Calculated properties

Task: estimate the HSE06 result for a neutral Mo-on-V antisite (8-fold site) in V6Mo5Ir (Immm) (24-atom cell, from the pure elements) (remark: doubtful: it includes the strain energy of another functional's geometry).
Answer: formation energy 0.4 eV

Task: estimate the vdW-DF-cx result for a neutral vacancy on the Sr sublattice (V_Sr) in LiSrP (P4/nmm) (24 atoms/cell) (remark: doubtful).
Answer: net spin magnetization integrated over the cell 0.170 Bohr magnetons and highest spin magnetic moment among all atomic sites 0.021 Bohr magnetons

Task: estimate the HSE06 result for a neutral vacancy on the Nb sublattice (V_Nb) in Nb3Pd (Pm-3n) (niobium-rich, 32 atoms/cell) (remark: doubtful: it includes the strain energy of another functional's geometry).
Answer: formation energy 2.7 eV

Q: What does PET-MAD-S 1.6 (machine-learned potential) give for Ti2PdCu2 (P4/nmm)?
A: The lowest zone-center optical phonon frequency (negative if imaginary) is 68.14 cm-1.

Task: estimate the HSE12 result for the (11-20) surface of PtNi2Si3 (R3m) (film 3.7 angstroms in thickness) (remark: doubtful: it includes the strain energy of another functional's geometry).
Answer: E_surf 1.4 J/m2

Task: estimate the HSE06 result for a substitutional Ag dopant (Ag_Bi) in rhombohedral bismuth (R-3m) (1 out of 32).
Answer: density of states N(E) averaged over approximately EF ± 0.4 eV 0.247 states/eV per atom

Task: estimate the r2SCAN+D3(BJ) result for ordered Mg0.5Zn0.5O (P4/nmm).
Answer: calculated maximum gap around the Fermi energy 2.790 eV and calculated energy gap between occupied and unoccupied states 2.790 eV
In experiments on Mg0.5Zn0.5O (alloy), the band gap is 4.5 eV (film, metastable solid solution).

Q: What does PET-OMat-S (machine-learned potential) give for LaYNiCu (F-43m)?
A: The Voigt–Reuss–Hill shear modulus is 22.57 GPa, the VRH Young's modulus is 60.91 GPa, the elastic stiffness constant C11 is 102.6 GPa, the elastic stiffness constant C12 is 49.64 GPa, the elastic stiffness constant C44 is 20.29 GPa and the Poisson's ratio νH in the Hill approximation is 0.349.

Q: What does PET-OMat-S (machine-learned potential) give for Al incorporated on the Ti sublattice (Al_Ti) in NiAs-type titanium monoselenide (1 out of 18)?
A: The substitution energy E_sub is 2.1 eV.

Task: estimate the PBEsol result for a neutral vacancy on the Sn sublattice (V_Sn) (site 2 of 2) in a sheet of HfNbSn2S8 (36 atoms/cell) (remark: doubtful).
Answer: electron work function 6.2 eV

Q: What does r2SCAN give for In incorporated on the Cd sublattice (In_Cd) (site 1 of 2) in Mg2BeCdS4 (R3m) (1 out of 6)?
A: The net spin magnetization integrated over the cell is 1 Bohr magnetons and the highest spin magnetic moment among all atomic sites is 0.230 Bohr magnetons.

Q: What does SevenNet-l3i5 (machine-learned potential) give for NiZr (I4/mmm)?
A: The volume per atom is 17 A^3/atom.
Measurements on NiZr (Cmcm) find a volume of 16.65 Å³/atom (diffraction).

Task: estimate the PBEsol result for Ga5N2P3 (Imm2).
Answer: volume per atom 16 A^3/atom

Q: What does DD-r2SCANH give for a neutral vacancy on the Te sublattice (V_Te) (site 2 of 2) in Mg2Cd2SeTe3 (Pmm2) (32 atoms/cell)?
A: The calculated maximum gap around the Fermi energy is 2.623 eV and the calculated energy gap between occupied and unoccupied states is 2.623 eV.

Q: What does r2SCAN give for Nb2V2C3 (C2/m)?
A: The volume per atom is 11 A^3/atom.

Q: What does TM give for Br substituting for O (4-fold site) in Zr3GeO8 (Fmm2) (1 in 16) (remark: doubtful: it includes the strain energy of another functional's geometry)?
A: The substitution energy E_sub is 6.4 eV.